GGA-PBEsol predicts that wurtzite BeO [P63mc] (remark: without LO-TO splitting) has an ω_max(Γ) of 879 cm^-1. In experiments on it, the highest zone-centre phonon is 1097 cm⁻¹ (bromellite, Raman).
MACE-MPA-0 (machine-learned potential) predicts that Al₂Sn [Fm-3m] (remark: without LO-TO splitting) has an ω_max(Γ) of 166 cm^-1.
GGA-PBEsol predicts that Al₂BAs₃ [I-4m2] (biaxially strained by -1.5% in the (110) plane) (remark: without LO-TO splitting) has an ω_max(Γ) of 588 cm^-1.
GGA-PBEsol predicts that zinc-blende GaAs [F-43m] (-3% biaxial strain in the (111) plane) (remark: without LO-TO splitting) has an ω_max(Γ) of 285 cm^-1. As measured, unstrained GaAs (F-43m) has a highest zone-centre phonon of 267.5 cm⁻¹ (zone-centre TO phonon).
GGA-PBE predicts that B2 TiRu (biaxially strained by -0.5% in the (001) plane) (remark: without LO-TO splitting) has an ω_max(Γ) of 221 cm^-1.
PET-MAD-S 1.6 (machine-learned potential) gives LiGa₂Ge [Fm-3m] (remark: without LO-TO splitting) an ω_max(Γ) of 246 cm^-1.
PET-OMat-S (machine-learned potential) predicts that NbRuRhGa [P4mm] (remark: without LO-TO splitting) has an ω_max(Γ) of 236 cm^-1.
GGA-PBEsol predicts that fluorite-type ScH₂ (remark: without LO-TO splitting) has an ω_max(Γ) of 1208 cm^-1.
GGA-PBEsol predicts that ZrO2 [P42/nmc] (+3% uniaxial strain along [110]) (remark: without LO-TO splitting) has an ω_max(Γ) of 632 cm^-1. Experiment gives unstrained ZrO2 (tetragonal, P42/nmc) a highest zone-centre phonon of 648 cm⁻¹ (powder, Raman spectroscopy).
GGA-PBEsol predicts that V₃S₂ [R32] (remark: without LO-TO splitting) has an ω_max(Γ) of 458 cm^-1.
PET-MAD-S 1.6 (machine-learned potential) predicts that B2 MgAg [Pm-3m] (at 10 GPa) (remark: without LO-TO splitting) has an ω_max(Γ) of 260 cm^-1.
GGA-PBEsol gives Li₃In₂ [R-3m] (remark: without LO-TO splitting) an ω_max(Γ) of 361 cm^-1.
GGA-PBEsol gives NaNSe₃ [R-3c] (remark: without LO-TO splitting) an ω_max(Γ) of 690 cm^-1.
GGA-PBEsol gives La₂O₂Se [P-3m1] (remark: without LO-TO splitting) an ω_max(Γ) of 387 cm^-1.
PET-OMAD-S (machine-learned potential) predicts that LiBaSb [P6₃/mmc] (remark: without LO-TO splitting) has an ω_max(Γ) of 325 cm^-1.
PET-OMat-S (machine-learned potential) gives Pd₂AgSn [P-6m2] (remark: without LO-TO splitting) an ω_max(Γ) of 184 cm^-1.
PET-OMAD-S (machine-learned potential) predicts that B1 ScS (remark: without LO-TO splitting) has an ω_max(Γ) of 332 cm^-1.
PET-OMAD-S (machine-learned potential) gives LaNi₂Si₂ [I4/mmm] (remark: without LO-TO splitting) an ω_max(Γ) of 334 cm^-1.
GGA-PBEsol gives wurtzite ZnS [P63mc] (+0.5% uniaxial strain along [0001]) (remark: without LO-TO splitting) an ω_max(Γ) of 336 cm^-1. Measurements on unstrained ZnS (F-43m) find a highest zone-centre phonon of 276.9 cm⁻¹ (inelastic neutron scattering at room temperature).
SevenNet-l3i5 (machine-learned potential) predicts that Pt₂Si [I4/mmm] (3 GPa) (remark: doubtful: this method may have relaxed the cell to another structure than the given one; without LO-TO splitting) has an ω_max(Γ) of 292 cm^-1.
GGA-PBEsol predicts that WSiC₂ [P3m1] (remark: without LO-TO splitting) has an ω_max(Γ) of 779 cm^-1.
GGA-PBEsol gives MgCd₂Se₃ [I-4m2] (remark: without LO-TO splitting) an ω_max(Γ) of 289 cm^-1.
PET-OMAD-S (machine-learned potential) predicts that CdMgSe₂ [R3m] (remark: without LO-TO splitting) has an ω_max(Γ) of 272 cm^-1.
GGA-PBEsol predicts that Mg2GeO4 [Fd-3m] (remark: without LO-TO splitting) has an ω_max(Γ) of 744 cm^-1. In experiments on it, the highest zone-centre phonon is 777 cm⁻¹ (powder, Raman).